Simulation summary

compound  space group  case  functional  remark  ω_max(Γ) [cm⁻¹]  measured
BeCN2  I-4m2  -  PET-OMat-S (machine-learned potential)  without LO-TO splitting  2134  -
LaInSi  P63/mmc  -  HSE06  without LO-TO splitting  320  -
Bi2PS  R-3m  lattice parameters set to Bi2AsS values  PET-MAD-S 1.6 (machine-learned potential)  doubtful: it relaxed to a cell whose proportions differ from the given one's by over 8%; without LO-TO splitting  211  -
TiAl2  Cmmm  +6.75% shear strain between [100] and [001]  LDA  without LO-TO splitting  400  -
cinnabar-type cadmium telluride  -  +1.2% (10-10) biaxial strain  r²SCAN  without LO-TO splitting  156  unstrained CdTe (F-43m): highest zone-centre phonon 141 cm⁻¹ (Raman scattering)
Na3AuI2  I4/mmm  -  r2SCAN+D3(BJ)  without LO-TO splitting  171  -
zinc-blende HgSe  F-43m  -1.5% uniaxial strain along [111]  Stillinger-Weber (force field)  without LO-TO splitting  218  unstrained HgSe (F-43m): highest zone-centre phonon 132 cm⁻¹ (far-infrared reflectivity)
Nb4WCr  P4/mmm  -  HSE06  without LO-TO splitting  275  -
Cu2CdSiS2Te2  C2  +1% strain applied along the [001] axis  PET-OMat-S (machine-learned potential)  without LO-TO splitting  439  -
Y2Mn4SnSi3  Amm2  -  r²SCAN  without LO-TO splitting  374  -
TiNbP2  P-3m1  lattice parameters set to TiWP2 values  HSE06  without LO-TO splitting  431  -
Ga2AlBSb4  P3m1  -1% biaxial strain in the (0001) plane  MACE-MPA-0 (machine-learned potential)  without LO-TO splitting  450  -